HSE06@PBE gives a 2D form of BiSbTe3 (+0.75% uniaxial strain in its plane, at right angles to a shortest lattice vector) a calculated smallest direct gap of 1.345 eV. LDA predicts that Ga2InN3 in P6_3mc, #186 has a calculated smallest direct gap of 0.445 eV. HSE06 predicts that zirconium(IV) selenide (ZrSe2) in P-3m1, #164 (-2% uniaxial strain along [1-100]) (remark: doubtful: the step to a band edge, which was taken from another method's bands, may not hold here) has a calculated smallest direct gap of 1.593 eV. Experimentally, unstrained ZrSe2 (P-3m1) has a smallest direct gap of 1.61 eV. rSCAN gives thenardite (Na2SO4) in Fddd (+1.5% biaxial strain in the (001) plane) a calculated smallest direct gap of 5.866 eV. PBEsol gives ordered Mg0.5Zn0.5O in I4_1/amd, #141 (+1% uniaxial strain along [100], other dimensions held) a calculated smallest direct gap of 3.007 eV. Measurements on Mg0.5Zn0.5O (alloy, P63mc) find a band gap of 4.5 eV (film). GW (G0W0 from PBE) predicts that ordered Sn0.75Si0.25C in P-43m, #215 has a calculated smallest direct gap of 2.280 eV. PBEsol gives Sn2GeSiO8 in Cmmm a calculated smallest direct gap of 1.041 eV. mBJ gives ordered AlAs0.4Sb0.6 in I-4m2, #119 (+1% biaxial strain in the (001) plane) a calculated smallest direct gap of 1.443 eV.